Simulation summary

Na2USe3 (space group C2/m) by r2SCAN+rVV10 (remark: the magnetic order is undecided) → magnetization M 0.0 μB/atom
intermetallic SrCaAg (space group P2$_{1}$/c) by DFT-r2SCAN → bulk modulus K 23 GPa
CaMg3Bi3 (space group R3c), (12-32) surface by DFT-r2SCAN → surface energy 0.4 J m⁻²
HfNb5C4 (space group C2/m) by DFT-r2SCAN → intrinsic coherence length ξ$_{0}$ from r²SCAN 1704 nm, λ$_{L}$ (clean limit, r2SCAN) 76 nm, electron–phonon coupling constant times mean square phonon energy in r2SCAN 541 meV², logarithmic average phonon frequency ω$_{log}$ in r2SCAN 23.4 meV, clean-limit depairing current density 1.04 MA/cm²
Ca$_{5}$Sb$_{2}$Te$_{2}$ (space group C2/m) by DFT-r2SCAN → calculated energy gap 0.8 eV
lanthanum indium oxide (LaInO) (space group P4/nmm), temperature: 300 by DFT-r2SCAN → four-phonon (4ph) share of scattering among the phonons responsible for heat transport at 300 K from the Peierls–Boltzmann equation in r2SCAN 14.2 %, κ-weighted median phonon MFP (r2SCAN, BTE, 300 K) 3.4 nm
magnesium mercury zinc selenide (Mg$_{2}$HgZn$_{2}$Se$_{5}$) (space group I-4m2), (001) facet by DFT-r2SCAN → ionization potential (IP) 6.1 eV
Zn$_{2}$GeS$_{4}$ (space group I-42m), temperature: 300 by Boltzmann equation in the hybrid HSE06 → mean phonon thermal conductivity at 300 K from Boltzmann transport with the HSE06 hybrid functional 12.68 W/(m K), κ$_{L}$ along the lowest-κ direction at 300 K (HSE06, BTE) 10.49 W/(m K), ratio of largest to smallest principal lattice thermal conductivity at 300 K from the phonon Boltzmann equation at the HSE06 level 1.62, HSE06-BTE average phonon linewidth normalized by frequency at 300 K 1.46 %, relative coherence contribution to the lattice thermal conductivity at 300 K (BTE, HSE06) 0.65 %
magnesium aluminum sulfide (MgAl$_{2}$S$_{4}$) (space group P-3m1) by r2SCAN+rVV10 → atomic volume 21 Å^3/atom [experimental value: MgAl2S4 (Pnma): volume = 19.10 Å³/atom (diffraction)]
lithium strontium antimonide (LiSrSb) (space group Pnma) by DFT-r2SCAN → E$_{f}$ -1.1 eV atom⁻¹
magnesium mercury cadmium telluride (MgHgCd$_{2}$Te$_{4}$) (space group I-42m) by phonons at Γ and the response to a field (r2SCAN+rVV10) → ε$_{static}$ as supplied to AMSET 11.5, effective energy of the polar optical phonons 15 meV
sodium zinc antimonide (NaZn$_{4}$Sb$_{3}$) (space group P6$_{3}$/mmc), (10-10) facet by r2SCAN+rVV10 → surface energy 0.5 J m⁻²
Ba2Sn3O8 (space group C2/m) by DFT-r2SCAN → atomic volume 16 Å^3/atom
Ge2TeS (space group P21/m) by DFT-r2SCAN → EPC constant λ at a p-type doping level of 0.1 holes/atom (r2SCAN) 0.94, ω$_{log}$ (r2SCAN, 0.1 holes/atom) 6.8 meV, anisotropic T$_{c}$ at a doping of 0.1 holes per atom (r2SCAN) 5.0 K, superconducting critical temperature T$_{c}$ at a hole concentration of 0.1 per atom in r2SCAN 4.8 K
γ-MgH$_{2}$ by r2SCAN with independent particles and HSE06's gap, where absorption reaches 1 per μm (remark: by direct transitions alone, 0.75 eV above the indirect gap) → E(α = 1 μm⁻¹) 5.47 eV
GaMoF6 (space group R-3), (2-1-16) surface by r2SCAN+U → surface energy 1.0 J m⁻²